First-principles data

NbRh5 (space group Cmmm, #65) | PBEsol | calculated band gap: 0.00 eV
LiAgCrO4 (space group I-4, #82) | HSE06 | calculated band gap: 3.21 eV
Cu2As2O2SSe (space group P4mm, #99) | LDA | calculated band gap: 0.00 eV
MgMnCl4 (space group P2/m) | M11 | calculated band gap: 11.05 eV
Re2S2SeTe, two-dimensional structure | HSEsol | calculated band gap: 0.00 eV
Sr2HgAsSb (space group Cmc21), +1% biaxial strain in the (001) plane, other dimensions held | evGW0@r2SCAN | calculated band gap: 0.30 eV
MgHg3SeSTe2 (space group Cm, #8) | B3PW91 | calculated band gap: 0.78 eV
CaSnBi2O8 (space group Cmmm, #65) | HSEsol | calculated band gap: 0.84 eV
pre-perovskite PbTiO3 (space group I4/m) | HSEsol | calculated band gap: 3.45 eV
La4Co2ZnCd2 (space group Pm, #6), +1.5% biaxial strain in the (001) plane | r2SCAN | calculated band gap: 0.00 eV
ordered Al0.5Ga0.5N (space group R-3m, #166) | ωB97X | calculated band gap: 8.67 eV
Mo5Ge3 (space group I4/mcm), +0.75% shear strain between [100] and [001] | HISS | calculated band gap: 0.00 eV; vs measured: unstrained Mo5Ge3 (I4/mcm): band gap 0 eV (metallic, no gap)
SnSe (space group P2_1/m, #11), -3% uniaxial strain along [100], other dimensions held | HISS+SOC | calculated band gap: 0.72 eV; vs measured: unstrained SnSe (Pnma): band gap 0.85 eV (300 K, infrared absorption edge)
Cu3IrGa8 (space group Pm-3m, #221) | PBEsol | calculated band gap: 0.00 eV
Cr6GaP (space group Pm-3, #200) | HSEsol | calculated band gap: 0.00 eV
CaIn2Te4 (space group I422, #97) | MS-B86bl | calculated band gap: 0.78 eV
Ga2BN3 (space group Imm2, #44), at 5 GPa | r2SCAN | calculated band gap: 3.28 eV
LiCN (space group Cc), at 0.5 GPa | DD-r2SCANH | calculated band gap: 9.47 eV
La4AgPdSn8 (space group Cm) | SOGGA | calculated band gap: 0.00 eV
V4CrCo3 (space group P4/mmm, #123), +2% biaxial strain in the (001) plane | PBEsol | calculated band gap: 0.00 eV
ZrAgAl (space group P-62m, #189) | HSE06 | calculated band gap: 0.00 eV
Zn4O3S (space group I-42m, #121) | SG4 | calculated band gap: 0.76 eV
PtNi5Si6 (space group Pmm2, #25) | HSE12s+SOC | calculated band gap: 0.00 eV
MnRu4Si3 (space group I4/mmm, #139) | HSE06 | calculated band gap: 0.00 eV